Q: What does DFT (LDA) give for monoclinic lanthanum lutetium yttrium oxide (LaLu2YO6) (Pm, no. 6)?
A: The volume is 13.1 A^3/atom.

Q: What does r2SCAN+rVV10 give for orthorhombic Sn2SiGeO8 (Cmmm, no. 65)?
A: The volume is 10.2 A^3/atom.

Q: What does DFT-PBEsol give for dhcp Pd?
A: The volume is 14.6 A^3/atom.
When Pd (Fm-3m) is measured, the volume is 14.71 Å³/atom (diffraction).

Q: What does DFT (r2SCAN) give for orthorhombic Cd3ZnS3Se (Amm2, no. 38)?
A: The volume is 24.7 A^3/atom.

Q: What does DFT-PBEsol give for monoclinic Ge2HfSi3N8 (Pm, no. 6)?
A: The volume is 12.1 A^3/atom.

Task: estimate the DFT-PBE result for HfTi3O8 (I-42m).
Answer: volume 10.4 A^3/atom

Task: estimate the PBE+SOC result for K4ICl3 (Pm-3m).
Answer: volume 36.5 A^3/atom

Task: estimate the PET-OMAD-S (machine-learned potential) result for trigonal ruthenium aluminum silicide (Ru3AlSi2) (P-3m1, no. 164).
Answer: volume 12.5 A^3/atom

Q: What does DFT-PBE give for monoclinic PtPd2MgN3F3 (Pm, no. 6)?
A: The volume is 13.6 A^3/atom.

Task: estimate the r2SCAN+D3(BJ)-ATM result for In2Ga2As2BiSb (Pm).
Answer: volume 29.1 A^3/atom

Task: estimate the PBE+D3(BJ) result for orthorhombic Pb2Cs2Br3Cl3 (Fmmm, no. 69).
Answer: volume 39.0 A^3/atom

Task: estimate the Stillinger-Weber (force field) result for rhombohedral ZnCd3TeSe3 (R3m, no. 160).
Answer: volume 27.9 A^3/atom